Calculated properties

DFT (PBEsol) run on Zr₂GeSiO₈ (Cmm2) finished: average volume per atom = 11 Å3/atom
PBE+D3 run on Ga₆P₅As (P3m1), -1% biaxial strain in the (0001) plane finished: average volume per atom = 21 Å3/atom
PBE+D3 run on SnS₂ (tin disulfide) (I-42d) finished: average volume per atom = 27 Å3/atom
MACE-MPA-0 (machine-learned potential) run on Co₃PdTe₄ (P2/m) finished: average volume per atom = 19 Å3/atom
DFT (PBEsol) run on Ni3PtSi4 (Pm), -1.2% uniaxial strain along [001] finished: average volume per atom = 13 Å3/atom
DFT (PBE) run on CdHgSeTe (P3m1) finished: average volume per atom = 33 Å3/atom
SevenNet-0+D3(BJ) (machine-learned potential) run on GaLuO₃ (C2/m) finished: average volume per atom = 13 Å3/atom
DFT (r2SCAN) run on NbAs (niobium arsenide) (I4₁md) finished: average volume per atom = 18 Å3/atom [lab value: volume 17.39 Å³/atom (diffraction)]
MS2 run on CaMg2Sb2 (P-3m1), -1.5% biaxial strain in the (0001) plane finished: average volume per atom = 28 Å3/atom [lab value: unstrained CaMg2Sb2 (P-3m1): volume 28.51 Å³/atom (diffraction)]
DFT (PBE) run on CdHgSTe (P3m1), +1% uniaxial strain along [0001] finished: average volume per atom = 31 Å3/atom
PBE+U run on tetragonal PbTiO3 (P4mm), +1.6% biaxial strain in the (110) plane finished: average volume per atom = 14 Å3/atom [lab value: unstrained PbTiO3 (P4mm): volume 12.66 Å³/atom (90 K, diffraction)]
DFT (PBEsol) run on TaNbCo6 (P4/mmm), -1% uniaxial strain along [100] finished: average volume per atom = 11 Å3/atom
PBE+D3(BJ) run on SnReS₂Se₂ (P3m1), -2% biaxial strain in the (0001) plane finished: average volume per atom = 20 Å3/atom
DFT (PBEsol) run on cubic perovskite strontium titanate, at 3 GPa finished: average volume per atom = 12 Å3/atom [lab value: SrTiO3 (Pm-3m) at ambient pressure: volume 11.85 Å³/atom (diffraction)]
SevenNet-0 (machine-learned potential) run on PdNi (R-3m) finished: average volume per atom = 13 Å3/atom
optB88-vdW run on NbWSe₂Te₂ (P3m1), +3% biaxial strain in the (0001) plane finished: average volume per atom = 26 Å3/atom
PET-OMat-S (machine-learned potential) run on TiNbO₄ (Cmmm), +2% uniaxial strain along [001] finished: average volume per atom = 12 Å3/atom
PET-MAD-S 1.6 (machine-learned potential) run on GeAs₂S₂Te₂ (Imm2), at 4 GPa finished: average volume per atom = 23 Å3/atom
PET-OMAD-S (machine-learned potential) run on PSb (R3m) finished: average volume per atom = 22 Å3/atom
DFT (PBEsol) run on W₃Re (P2/m), +1% biaxial strain in the (001) plane finished: average volume per atom = 16 Å3/atom
DFT (PBE) run on Sc₃In₂N₅ (C2/m), -2.25% uniaxial strain along [001] finished: average volume per atom = 12 Å3/atom
DFT (r2SCAN) run on ScAlN₂ (P3m1) finished: average volume per atom = 12 Å3/atom
SevenNet-l3i5 (machine-learned potential) run on ZrTi₃Se₈ (P-4m2) finished: average volume per atom = 24 Å3/atom
revPBE run on TaTiN₂ (P4/mmm) finished: average volume per atom = 10 Å3/atom